DFT results

Task: estimate the r2SCAN+rVV10 result for Sc5Si3C (P63/mcm).
Answer: E_f -0.79 eV per atom

Task: estimate the DFT (r2SCAN) result for cubic TaN.
Answer: E_f -0.96 eV per atom
In experiments on TaN (hexagonal), the formation enthalpy is -251 kJ/mol (298 K).

Q: What does DFT (r2SCAN) give for AlNiTa (Cmcm)?
A: The E_f is -0.49 eV per atom.

Q: What does DFT (r2SCAN) give for InSbO₄ (I4₁md)?
A: The E_f is -1.68 eV per atom.

Task: estimate the DFT (r2SCAN) result for Hf₆BSb₂ (P6̄2m).
Answer: E_f -0.57 eV per atom

Task: estimate the DFT-PBEsol result for CrVTa (P4₁22).
Answer: E_f -0.18 eV per atom

Task: estimate the DFT (r2SCAN) result for PbTi3O7 (P21/m).
Answer: E_f -2.98 eV per atom

Q: What does DFT (r2SCAN) give for InZr2SbTe2 (P-4m2)?
A: The E_f is -0.81 eV per atom.

Q: What does DFT (r2SCAN) give for BeSr₂Si₂O₇ (P4̄2₁m)?
A: The E_f is -3.22 eV per atom.

Task: estimate the DFT (r2SCAN) result for Al₂Co₇Fe₁₁ (P4̄m2).
Answer: E_f -0.21 eV per atom

Q: What does DFT-PBEsol give for Os₂ReVTi₈B₁₂ (P2/m)?
A: The E_f is -0.96 eV per atom.

Q: What does DFT (r2SCAN) give for Li3Zn2Be8B3O16 (P-4)?
A: The E_f is -2.58 eV per atom.

Q: What does DFT-PBEsol give for YB₂C₄ (Cmcm)?
A: The E_f is -0.26 eV per atom.

Q: What does DFT (r2SCAN) give for Ga₂Mo₄N (P4/mmm)?
A: The E_f is -0.01 eV per atom.

Task: estimate the DFT (r2SCAN) result for Al₃PtHo₂ (P6₃/mmc).
Answer: E_f -0.89 eV per atom

Q: What does r2SCAN+rVV10 give for InKO₂ (R3̄m)?
A: The E_f is -1.88 eV per atom.

Task: estimate the DFT (r2SCAN) result for Be₂Ni₂CoZr (Cmmm).
Answer: E_f -0.39 eV per atom

Task: estimate the DFT (r2SCAN) result for SnTh₄O₆ (I4/mmm).
Answer: E_f -3.54 eV per atom

Task: estimate the r2SCAN+rVV10 result for Be₂SiC₂ (P4₂/nmc).
Answer: E_f -0.12 eV per atom

Task: estimate the DFT (r2SCAN) result for Na2HfMn2As2O2 (I4/mmm).
Answer: E_f -1.67 eV per atom

Task: estimate the DFT (r2SCAN) result for Ta₇C₆Bi₂ (P3̄m1).
Answer: E_f -0.52 eV per atom

Task: estimate the DFT (r2SCAN) result for L12 Al₃Er.
Answer: E_f -0.46 eV per atom

Task: estimate the DFT (r2SCAN) result for X2-Y₂SiO₅ (C2/c).
Answer: E_f -3.66 eV per atom
As measured, it has a formation enthalpy of -2868 kJ/mol, or -3.716 eV/atom (high-temperature drop solution calorimetry).

Q: What does DFT (r2SCAN) give for Ga₃Li₃Te₂S₄ (I4̄2d)?
A: The E_f is -1.01 eV per atom.

Task: estimate the DFT (r2SCAN) result for Bi₂Ca₂O₇ (P3₁21).
Answer: E_f -1.86 eV per atom

Q: What does DFT (r2SCAN) give for LaBN₂ (P1̄)?
A: The E_f is -1.56 eV per atom.

Q: What does DFT (r2SCAN) give for ScYO₃ (R3̄)?
A: The E_f is -3.81 eV per atom.

Task: estimate the DFT-PBEsol result for Hf2PtBe3 (P63/mmc).
Answer: E_f -0.49 eV per atom

Task: estimate the r2SCAN+rVV10 result for Ba₄As₂Br (I4̄2d).
Answer: E_f -1.52 eV per atom

Task: estimate the DFT-PBEsol result for CaHfN2 (R-3m).
Answer: E_f -1.70 eV per atom

Q: What does DFT (r2SCAN) give for Pd3In7 (Im-3m)?
A: The E_f is -0.46 eV per atom.
When Pd3In7 (Im-3m) is measured, the formation enthalpy is -430 kJ/mol (at 300 K, by direct drop calorimetry).

Task: estimate the DFT (r2SCAN) result for Os₅Ti₂Zr₂Sc (P4/mmm).
Answer: E_f -0.65 eV per atom